{"compound": "CsCl-type AlRu", "system": "ε_biax = -2.4% in the (001) plane", "method": "revTPSS", "electronic density of states near the Fermi level (within about 0.2 eV) [states/eV per atom]": 0.742, "Fermi-surface average of v_F [10⁵ m/s]": 5.777, "energy relative to the unstrained structure [meV per atom]": 18.39, "mean biaxial stress (tension positive) [GPa]": -9.413}
{"compound": "GaIn3Se3S", "system": "atomically thin sheet, -2.4% equibiaxial in-plane strain", "method": "GGA-PBEsol", "remark": "doubtful", "electron affinity (EA) [eV]": 4.2}
{"compound": "Ba2Si", "space_group": "Fm-3m", "system": "-0.75% biaxial strain in the (001) plane", "method": "rSCAN", "average volume per atom [Å^3/atom]": 43}
{"compound": "tetragonal Rb5PI2", "space_group": "P4/mmm", "method": "GGA-PBE", "electron effective mass [m_0]": 0.29}
{"compound": "YScAlN3", "space_group": "P3m1", "method": "r²SCAN", "computed minimum vertical band gap [eV]": 1.932}
{"compound": "cubic Mo6PtAl intermetallic", "space_group": "Pm-3", "method": "GGA-PBEsol", "lattice parameter a [angstrom]": 4.942, "ρ_calc [g/cm³]": 10.98, "mean nearest-neighbour distance [angstrom]": 2.510}
{"compound": "zinc-blende HfC", "space_group": "F-43m", "system": "-1.2% strain applied along the [111] axis", "method": "GGA-PBEsol", "computed band gap [eV]": 0.2}
{"compound": "orthorhombic NbHf2CN2", "space_group": "Immm", "method": "PET-MAD-S 1.6 (machine-learned potential)", "Hill-averaged shear modulus G_H [GPa]": 140.2, "E_VRH [GPa]": 347.9}
{"compound": "InAuO", "space_group": "P-42m", "method": "GGA-PBEsol", "average volume per atom [Å^3/atom]": 20}
{"compound": "orthorhombic ZrTa3Si2 (zirconium tantalum silicide)", "space_group": "Pmc21", "method": "GGA-PBEsol", "formation enthalpy [eV per atom]": -0.6}
{"compound": "trigonal Ga2In2S3Se", "space_group": "P3m1", "system": "ε_biax = +0.5% in the (0001) plane", "method": "HSE06@PBE", "computed band gap [eV]": 1.5}
{"compound": "rhombohedral ZrHf4CN4", "space_group": "R3m", "method": "GGA-PBE", "lattice parameter a [angstrom]": 3.234, "lattice constant c [angstrom]": 39.56, "ρ_calc [g/cm³]": 12.14, "mean nearest-neighbour distance [angstrom]": 2.273}
{"compound": "rhombohedral MgCdSe2 (magnesium cadmium selenide)", "space_group": "R3m", "method": "vdW-DF-cx", "average volume per atom [Å^3/atom]": 28}
{"compound": "hexagonal CoNi4Cu5 intermetallic", "space_group": "P-6m2", "system": "ε_biax = -1.5% in the (0001) plane", "method": "rev-vdW-DF2", "remark": "doubtful", "average volume per atom [Å^3/atom]": 11}
{"compound": "Heusler SnFeRu2", "measured": "volume 14.91 Å³/atom (diffraction)", "method": "GGA-PBEsol", "average volume per atom [Å^3/atom]": 15}
{"compound": "trigonal MgZnO2 (magnesium zinc oxide)", "space_group": "P3m1", "method": "GGA-PBE", "energy difference ΔE with respect to the Pmc21 phase [meV per atom]": 2.30}
{"compound": "orthorhombic ZrTi3O8 (zirconium titanium oxide)", "space_group": "C222", "method": "PW91", "electron effective mass [m_0]": 0.65}
{"compound": "WMoO4", "space_group": "P-6m2", "system": "+1% uniaxial strain along [1-100], other dimensions held", "method": "GW (G0W0@PBEsol)", "computed band gap [eV]": 1.1}
{"compound": "La2Mn3Ir3Ge4", "space_group": "P2/m", "system": "+1.5% biaxial strain in the (001) plane, other dimensions held", "method": "GGA-PBEsol", "net magnetic moment μ [μB per atom]": 0.6}
{"compound": "trigonal VTaCN", "space_group": "P3m1", "method": "SevenNet-0 (machine-learned potential)", "single-crystal elastic constant C11 [GPa]": 390.1, "single-crystal elastic constant C12 [GPa]": 244.1, "single-crystal elastic constant C13 [GPa]": 193.2, "single-crystal elastic constant C33 [GPa]": 532.1, "single-crystal elastic constant C44 [GPa]": -47.19}
{"compound": "Zr3Mo3GaSn", "space_group": "R3", "system": "+2.25% uniaxial strain along [1-100]", "method": "GGA-PBEsol", "electronic density of states near the Fermi level (within about 0.2 eV) [states/eV per atom]": 1.056, "energy relative to the unstrained structure [meV per atom]": 2.650, "uniaxial stress (tension positive) [GPa]": 2.782}
{"compound": "trigonal TiO2 (titanium oxide)", "space_group": "P3221", "system": "ε_biax = +0.75% in the (0001) plane", "measured": "unstrained TiO2 (anatase, I41/amd): electron mass 1 m_e (smallest effective mass, slightly oxygen-deficient)", "method": "mBJ", "electron effective mass [m_0]": 1.32}
{"compound": "trigonal Te", "space_group": "P3221", "method": "WC", "lowest zone-centre optic mode frequency (negative when imaginary) [cm-1]": 70.85}
{"compound": "cubic V4AlTe8 (vanadium aluminum telluride)", "space_group": "F-43m", "method": "GGA-PBEsol", "largest on-site spin moment [μB]": 1.656}
{"compound": "wurtzite SnC", "space_group": "P63mc", "method": "PBE+SOC", "computed band gap [eV]": 1.2}
{"compound": "rhombohedral TaNb3P4 (tantalum niobium phosphide)", "space_group": "R-3m", "method": "GGA-PBEsol", "formation enthalpy [eV per atom]": -0.6}
{"compound": "Pb2Hg3Te5", "space_group": "I-4m2", "method": "GGA-PBEsol", "computed band gap [eV]": 0.4}
{"compound": "Cd2SeTe", "space_group": "Amm2", "method": "GGA-PBEsol", "electronic density of states near the Fermi level (within about 0.2 eV) [states/eV per atom]": 0.187, "Fermi-surface average of v_F [10⁵ m/s]": 4.000}
{"compound": "orthorhombic AgTlSe (silver thallium selenide)", "space_group": "Pnma", "method": "r²SCAN", "elastic Debye temperature θ_D [K]": 141.2}
{"compound": "Gd2Ru7Tl2In14", "space_group": "Cmmm", "method": "PBE+U", "average volume per atom [Å^3/atom]": 22}
{"compound": "Sc2HfO5", "space_group": "Cmc21", "system": "-1.2% uniaxial strain along [100]", "method": "WC", "energy relative to the unstrained structure [meV per atom]": 1.190, "uniaxial stress (tension positive) [GPa]": -2.388}
{"compound": "orthorhombic Sn2ZrTiO6 (tin zirconium titanium oxide)", "space_group": "Pmm2", "system": "with the lattice vectors of Pb2ZrTiO6", "method": "GGA-PBEsol", "electron effective mass [m_0]": 0.32}